Simulation summary

* CaMo2Ge2C in P4/mmm, tetragonal, neutral Ca-on-Mo antisite defect, 24-site supercell: LDA density of electronic states g(E) within roughly 0.4 eV on either side of the Fermi level 0.482 states/eV per atom
* Ta3Nb4 in I4/mmm: BEEF-vdW density of electronic states g(E) within roughly 0.2 eV on either side of the Fermi level 1.464 states/eV per atom
* Hg4ZnS5 in I-4m2, tetragonal: SevenNet-0+D3(BJ) (machine-learned potential) formation energy per atom -0.32 eV/atom
* RbTlS2O8 in R32: PBEsol+D3 calculated largest gap near E_F 4.043 eV, calculated electronic gap between occupied and empty levels 2.168 eV
* NiAs-type MgTe: LDA calculated largest gap near E_F 0.745 eV, calculated electronic gap between occupied and empty levels 0.745 eV [lab value: MgTe (F-43m): band gap = 3.67 eV (2 K)]
* Sc2ZrN3 in Immm, (001) surface, 14.3 Å film: r2SCAN+D3(BJ) density of electronic states g(E) within roughly 0.2 eV on either side of the Fermi level 0.276 states/eV per atom
* PdAu6 in P4/mmm, tetragonal, neutral Pd self-interstitial, 28-site supercell: r2SCAN+D3(BJ)-ATM density of electronic states g(E) within roughly 0.4 eV on either side of the Fermi level 0.290 states/eV per atom
* Zr2InN in P6_3/mmc, hexagonal, In-site Sn, 1 out of 8: HSEsol density of electronic states g(E) within roughly 0.4 eV on either side of the Fermi level 0.316 states/eV per atom
* Na2LiScCl6 in R3, rhombohedral: HSE06+SOC calculated largest gap near E_F 5.660 eV, calculated electronic gap between occupied and empty levels 5.660 eV
* L21 TiCu2Al, Ti-site vanadium, 25% V-doped: WC (remark: doubtful) total magnetic moment per cell 1.83 μ_B
* WGe2, film, in (101) orientation,, ~12 Å thick, outermost Ge replaced by As: LDA vacuum work function 4.96 eV
* Rh3Zn2Al(010) slab in Cmmm, orthorhombic, 12.6 Å thick: EV93 vacuum work function 4.26 eV
* MgZnSiO4 in Pmc2_1, orthorhombic, Mg-site Li, 1 out of 4: DD-r2SCANH calculated largest gap near E_F 4.960 eV, calculated electronic gap between occupied and empty levels 1.530 eV, total magnetic moment per cell 1 μ_B, maximum site-projected spin moment 0.355 μ_B
* FeCo3Ge(010) slab in Cmcm, orthorhombic, 14.1 Å thick: r2SCAN vacuum work function 4.14 eV
* Ta3Mo in P4/nmm, (100) surface, 9.7 Å film: HSE06 calculated E_g 0.00 eV
* Ag2V3S6Te in P-62m, hexagonal: PBEsol cell volume per atom 16.9 A^3/atom [lab value: volume = 17.74 Å³/atom (293 K, diffraction)]
* BiBr3 in R-3, rhombohedral: HSE06+D3(BJ) C44 6.61 GPa, Hill-averaged Poisson ratio 0.285
* HfAuIn in P-6m2, hexagonal, Au-site Cu, 1 out of 12: r2SCAN+rVV10 (remark: doubtful) density of electronic states g(E) within roughly 0.4 eV on either side of the Fermi level 0.442 states/eV per atom
* Ti2AgCu3 in P3m1, (11-20) surface, 8.1 Å film: PBEsol vacuum work function 3.96 eV
* Y4RuCu2Zn in R-3m, rhombohedral: r2SCAN a 4.917 Å, unit cell dimension c 23.98 Å
* NaCrSi2O6 pyroxene: r2SCAN calculated largest gap near E_F 2.909 eV, calculated electronic gap between occupied and empty levels 2.909 eV
* Ag3AuCd2O8 in P-1, triclinic: r2SCAN formation energy referenced to the I41/a phases of Ag2CdO4 and Au2CdO4 -3.617 meV atom⁻¹
* Ga2BAs3(100) slab in I-4m2, tetragonal, 7.5 Å thick: HSE06 calculated direct gap E_g,dir 1.381 eV
* W5Ag in Cmmm, orthorhombic: SevenNet-l3i5 (machine-learned potential) G_H 80.07 GPa, polycrystalline Young's modulus (Hill) 217.4 GPa, Hill-averaged Poisson ratio 0.358, v_L (polycrystal) 4.572 km/s, v_t (polycrystal) 2.151 km/s, Debye temperature derived from elastic moduli 283.5 K
* CdZnS2 in I-42d: vdW-DF-cx C44 33.34 GPa, Hill-averaged Poisson ratio 0.346, v_L (polycrystal) 4.644 km/s, v_t (polycrystal) 2.256 km/s, Debye temperature derived from elastic moduli 267.2 K
* In2TeSe in P-3m1, trigonal: SevenNet-0+D3(BJ) (machine-learned potential) cell volume per atom 32.6 A^3/atom
* InAlCl6, 2D sheet: r2SCAN+D3(BJ)-ATM E_vac − E_CBM 3.78 eV
* TiMoCu(100) slab in P4/nmm, tetragonal, 7.8 Å thick: LDA (remark: doubtful: it includes the strain energy of another functional's geometry) surface energy σ 2.94 J/m²
* LaAu3Al3, film, in (100) orientation,, ca. 9 Å thick, in the ordered crystal's own setting, outermost Al sites occupied by In: r2SCAN density of electronic states g(E) within roughly 0.2 eV on either side of the Fermi level 0.527 states/eV per atom
* ScRu2Ge2 in I4/mmm, tetragonal: LDA density of electronic states g(E) within roughly 0.4 eV on either side of the Fermi level 0.557 states/eV per atom
* B2 WMo, neutral W vacancy, W-rich environment, 32 atoms per supercell: r2SCAN formation energy 3.39 eV
* Be17Ta2 in R-3m, rhombohedral, neutral Be-on-Ta antisite defect, 38-site supercell: r2SCAN average outward displacement of the defect's nearest neighbors 0.000 Å, displacement d_max of the most displaced host atom 0.118 Å